HgBeO$_2$ [P$\bar{1}$, No. 2] was studied in G₀W₀@r2SCAN, where its computed G0W0 band gap equals 2.67 eV.

Interstitial H in ScHf3P4 [Pm-3m] was studied in r2SCAN+rVV10, where its E$_b$ of one added H atom equals -1.30 eV, its change in cell volume induced by one extra hydrogen atom equals 4.0 Å³ and its net cell magnetic moment change ΔM for one added H atom equals 0.00 μB.

Zn$_{16}$TiSi$_{15}$N$_{32}$ [P1, No. 1] was studied in r2SCANh, where its computed bandgap equals 4.64 eV.

SnO$_2$ [Pbcn, No. 60] was studied in G0W0 with spin-orbit coupling, where its computed bandgap equals 3.64 eV. In experiments on SnO2 (phase not stated), the band gap is 3.6 eV (bulk, approximate).

Within RPBE, the (111) facet of Ni$_2$Cu$_4$Sn$_5$ [C2/c, No. 15] (slab: large) is found to have a H adsorption energy (RPBE) of -0.27 eV, a S adsorption energy (RPBE) of -0.95 eV and a hydrogen adsorption energy minus sulfur adsorption energy calculated with the RPBE functional of 0.67 eV.

Within DFT-r2SCAN, the (130) facet of Sb$_2$TeSe$_5$ [Cmcm, No. 63] (remark: on (130), O next to Sb, H to Se) is found to have an activation barrier E$_a$ for dissociative adsorption of H$_2$O(g) calculated with the r2SCAN functional of 0.32 eV and a H$_2$O dissociation TS energy (r2SCAN) of 0.32 eV.

Ti$_6$TaPd$_9$ [Pmma, No. 51] was studied in DFT-r2SCAN (remark: the magnetic order is undecided), where its max. atomic moment equals 0.76 μB, its magnetisation μ$_{0M}$ equals 0.19 T, its absolute value of the spin polarization at E$_F$ equals 17 % and its energy of the lowest non-ferromagnetic order relative to the ferromagnetic state equals 0.0 meV per magnetic atom.

Within DFT-r2SCAN, Li$_2$CdSiTe$_2$S$_2$ [C2, No. 5] is found to have a net magnetization of 0.00 μB/atom.

layered hexagonal MgMoN$_2$ was studied in derived from HSE06, and from the study of doping limits (r2SCAN, against HSE06's band edges), where its energy difference between the n-type and p-type doping limits equals 3.37 eV.

BaSn(BO$_3$)$_2$ [R$\bar{3}$, No. 148] was studied in DFT-r2SCAN, where its net magnetization equals 0.00 μB/atom.

Tl3Ga3SiSe8 [P-42c] was studied in DFT-HSE06, where its computed minimum direct band gap equals 2.29 eV.

GeS$_2$ [P2$_1$/c, No. 14] was studied in DFT-HSE06, where its volume equals 31.2 Å³/atom. In experiments on GeS2 (I-42d), the volume is 22.88 Å³/atom (diffraction).